Calculations on D03-ordered triiron aluminide with WC yield a magnetic moment of 1.49 μB/atom. When it is measured, the saturation moment per atom is 1.3 μB. With PBEsol+SOC, we obtain for Ru3Cu2Co2 (C2/m) a magnetic moment of 0.38 μB/atom. With hybrid DFT (HSE06), we obtain for VBa2O3H (Immm) (at a pressure of 6 GPa) a magnetic moment of 0.00 μB/atom. Calculations on Ba6Re2N6O (R-3) (-0.8% biaxial strain in the (0001) plane) with DFT (PBEsol) (remark: doubtful) yield a magnetic moment of 0.07 μB/atom. With DFT (PBEsol), we obtain for Ba3NiO4 (R-3c) (+1% biaxial strain in the (0001) plane) a magnetic moment of 0.25 μB/atom. With MN15-L, we obtain for CrRh3 (Pm-3m) (+3.6% uniaxial strain along [111]) (remark: doubtful) a magnetic moment of 0.53 μB/atom. Calculations on RhSc2Lu4O12 (P1) with DFT (PBEsol) yield a magnetic moment of 0.16 μB/atom. With DFT (r2SCAN), we obtain for BiFeCu (P4/nmm) (under uniaxial strain of +1.6% in the [001] direction, other dimensions fixed) a magnetic moment of 0.91 μB/atom. With MN15-L, we obtain for Al3Ni2Co3Ti2 (P4mm) (same cell size and shape as Ti2Ru3Ni2Al3) (remark: doubtful) a magnetic moment of 0.29 μB/atom. Calculations on ZnLa2MnO6 (R-3) with DFT (PBEsol) yield a magnetic moment of 0.30 μB/atom. Calculations on BaVS3 (Pm-3m) (at 2 GPa) with DFT (PBEsol) (remark: doubtful) yield a magnetic moment of 0.07 μB/atom. With DFT (PBEsol), we obtain for ErMoN2 (R-3m) (remark: not the ground state) a magnetic moment of 0.63 μB/atom. Calculations on CrPt12Zn3 (P4/mmm) with WC yield a magnetic moment of 0.15 μB/atom. Calculations on TiPtNiRu (F-43m) with SOGGA yield a magnetic moment of 0.19 μB/atom. With LDA (VWN), we obtain for TiNi2Sb (Fm-3m) (on the lattice of ZrNi2Sb) a magnetic moment of 0.00 μB/atom. With r2SCAN-L, we obtain for Mn3Ge (I4/mmm) a magnetic moment of 0.24 μB/atom. As measured, it has a saturation moment per atom of 0.23 μB (D0_22, 298 K, composition Mn3.4Ge). Calculations on 1T-VSe2 (P-3m1) with rVV10 yield a magnetic moment of 0.26 μB/atom. With PBEsol+SOC, we obtain for Ni6VGe6 (P6/mmm) a magnetic moment of 0.15 μB/atom. With vdW-DF2, we obtain for AuAgCo6In4 (P3m1) a magnetic moment of 0.56 μB/atom. Calculations on Pd7Co2 (P-31m) with DFT (r2SCAN) yield a magnetic moment of 0.72 μB/atom. With DFT (PBEsol), we obtain for 1:2 ordered perovskite barium cobalt tantalate a magnetic moment of 0.20 μB/atom. In the lab, Ba3CoTa2O9 (P-3m1) shows a saturation moment per atom of 0.1033 μB (hexagonal (trigonal) triple perovskite, powder, 2.1 K, magnetisation isotherm). Calculations on AlAu3Mn (P21/m) with HISS yield a magnetic moment of 0.90 μB/atom. With WC, we obtain for AlPt2Mn (Cmmm) ((010) in-plane biaxial strain of +1%) (remark: not the ground state) a magnetic moment of 1.05 μB/atom. With hybrid DFT (HSE06), we obtain for CoPt3Mn4 (C2/m) (remark: not the ground state) a magnetic moment of 2.47 μB/atom.